Simulation summary

* monoclinic GeN$_4$SiZn$_2$ (Pc): PBEsol hole effective mass (harmonic mean over directions) 0.701 m_0
* 2H-Se$_2$W (P6$_3$/mmc), neutral Se$_\text{W}$ center, 24 atoms/cell: r2SCANh calculated width of the largest electronic gap close to E$_F$ 0.414 eV, calculated gap between the highest occupied and lowest unoccupied levels 0.000 eV [experimental value: undoped Se2W (P63/mmc): band gap 1.2 eV (indirect)]
* trigonal C$_3$Nb$_4$Ta$_2$ (P$\bar{3}$m1), Mn$_\text{Ta}$ center, with 12.5% manganese: PBE density of states within about 0.4 eV of the Fermi energy 0.457 states/eV per atom, degree of spin polarisation around E$_F$ 1.54 %, net spin magnetization integrated over the cell 1.579 μ_B, max. atomic spin moment m$_s$ 2.061 μ_B
* monoclinic N$_4$NbO$_4$Ta$_3$ (Cm), neutral Ta$_\text{i}$ center, 36 atoms/cell: r²SCAN net spin magnetization integrated over the cell 1 μ_B, max. atomic spin moment m$_s$ 0.197 μ_B
* rock-salt NSc(1 1 0) (Fm$\bar{3}$m), 8.0 Å thick film: SevenNet-l3i5 (machine-learned potential) surface energy γ 2.62 J/m^2
* monoclinic S$_7$SeSn$_3$Ti (Cm), free-standing 2D crystal, thickness 1 layer: PBEsol calculated bandgap 0.44 eV
* tetragonal CoFe$_2$Pd(1 1 0) (P4/mmm), 3.9 Å thick film: PBE average nearest-neighbor distance 2.404 Å, height difference between the highest and lowest nuclei in the film 1.955 Å, shortest interatomic distance 2.325 Å
* orthorhombic ordered W$_{0.5}$Mo$_{0.5}$(0 1 0) (Cmmm), 18.0 Å thick film: PW91 work function φ 4.64 eV
* tetragonal In$_2$Zn(1 0 1) (I4/mcm), 8.7 Å thick film: PBE work function φ 3.93 eV
* Cs2LaYZn2Te6 (C2/m): PET-MAD-S 1.6 (machine-learned potential) speed of sound (shear waves, polycrystal) 1.485 km s⁻¹, θ$_D$ from elastic constants 146.0 K
* monoclinic ordered SnS$_{1.5}$Se$_{0.5}$ (Cm), free-standing 2D crystal, 2 monolayers: PBEsol+D3(BJ) (remark: doubtful) electron affinity (EA) 5.21 eV
* rhombohedral STaTe (R3m), free-standing 2D crystal, 4 monolayers: r2SCAN+D3(BJ) average nearest-neighbor distance 2.577 Å, out-of-plane distance between the outermost atoms 23.08 Å, average spacing between neighboring layers 6.579 Å
* monoclinic Ga$_2$O$_3$(1 0 0), 11.8 Å thick film: LDA electron affinity (EA) 4.93 eV [experimental value: electron affinity 4 eV (single crystal, (100) face, photoemission spectroscopy)]
* TiMoS3Se (P3m1), Nb substituting for Ti, 1 in 4: r2SCAN+D3(BJ) lattice constant a 3.273 Å, cell parameter along the c axis 12.40 Å, mean dopant-site bond length (CN = 6) 2.491 Å, lattice volume change on a per-atom basis 0.216 %
* sanmartinite (O$_4$WZn), neutral V$_\text{O}$ center (2-fold site), 24 atoms/cell: PBEsol (remark: doubtful) net spin magnetization integrated over the cell 1.968 μ_B
* cubic BN(1 1 0) (F$\bar{4}$3m), 9.0 Å thick film: PBE electron affinity (EA) 4.35 eV [experimental value: BN (cubic, F-43m): electron affinity -0.3 eV]
* gray As: rev-vdW-DF2 Hill-averaged shear modulus G$_H$ 34.08 GPa, Young's modulus (Voigt–Reuss–Hill average) 82.95 GPa, elastic constant C$_{11}$ 135.7 GPa, elastic constant C$_{12}$ 41.15 GPa, elastic constant C$_{13}$ 29.13 GPa, elastic constant C$_{33}$ 43.49 GPa [experimental value: Young's modulus 75.8 GPa, C11 123.6 GPa (α-As), C12 19.7 GPa (α-As), C13 64.3 GPa (trigonal, single crystal, 298 K), C33 59.1 GPa (α-As)]
* tetragonal C$_3$HfNbTa (I4mm), neutral C$_\text{i}$ center, 30 atoms per supercell, pure elements as reference: r²SCAN defect formation energy 4.49 eV
* GeTe, (11$\bar{2}$0)-oriented film, roughly 8 Å in thickness, outermost Ge sites occupied by Cd: r2SCAN+rVV10 calculated minimum direct energy gap 1.211 eV
* monoclinic ordered In$_{0.25}$Ga$_{0.75}$P (Cm): MACE-MPA-0 (machine-learned potential) V/N 22.3 Å³ per atom
* trigonal CCrNZr(11$\bar{2}$0) (P3m1), 4.5 Å thick film: PBEsol calculated bandgap 0.00 eV
* 2H-GaS: PBE+D3(BJ) enthalpy of formation -0.72 eV/atom [experimental value: formation enthalpy -194.1 kJ/mol (298 K)]
* orthorhombic Ca$_2$MgPb$_2$Sr (Pmn2$_1$), Ga$_\text{Pb}$ center (7-fold site), with 25% gallium: PBE lattice constant a 5.000 Å, length of lattice vector b 8.018 Å, cell parameter along the c axis 10.02 Å, mean dopant-site bond length (CN = 7) 3.120 Å, lattice volume change on a per-atom basis -3.460 %
* tetragonal ordered Zr$_{0.5}$Hf$_{0.5}$N (P4/mmm), neutral V$_\text{N}$ center (next to 4 Hf and 2 Zr), 32 atoms/cell: LDA density of states within about 0.4 eV of the Fermi energy 0.330 states/eV per atom
* Se (Pm-3m), S substituting for Se, 1 in 64: RPBE density of states within about 0.4 eV of the Fermi energy 0.513 states/eV per atom
* cubic Al$_4$Cu$_3$Ni (Im$\bar{3}$m): PBE calculated bandgap 0.00 eV
* tetragonal AsBIn$_2$P$_2$ (I$\bar{4}$m2), neutral In$_\text{As}$ center, 30 atoms/cell: r²SCAN mean outward relaxation of the nearest neighbours around the defect 0.124 Å, maximum change in position of a host atom 0.253 Å
* NaCuCl2 (P3m1): PET-OMAD-S+D3(BJ) (machine-learned potential) (remark: without LO-TO splitting) top zone-centre optical mode 261 cm^-1
* monoclinic Ga$_4$O$_8$Sn (C2/m): SevenNet-l3i5 (machine-learned potential) Hill-averaged shear modulus G$_H$ 61.32 GPa, Young's modulus (Voigt–Reuss–Hill average) 160.8 GPa, Poisson's ratio from the Hill-averaged bulk and shear moduli 0.311
* hexagonal S$_2$W (P6$_3$/mmc), free-standing 2D crystal, 3 monolayers: HSE06@PBE calculated bandgap 1.63 eV [experimental value: S2W (pentalayer, P63/mmc): optical gap 1.42 eV (few layers, 5 layers, photoluminescence)]
* B20 MnSi(0 0 1) (P2$_1$3), 4.5 Å thick film: MACE-MPA-0 (machine-learned potential) surface energy γ 1.83 J/m^2
* wurtzite ZnS (P63mc), (11-20) surface, 5.7 Å film: HSE06@PBE ionization potential 7.04 eV [experimental value: ZnS (phase not stated): ionisation energy 7.5 eV (photothreshold)]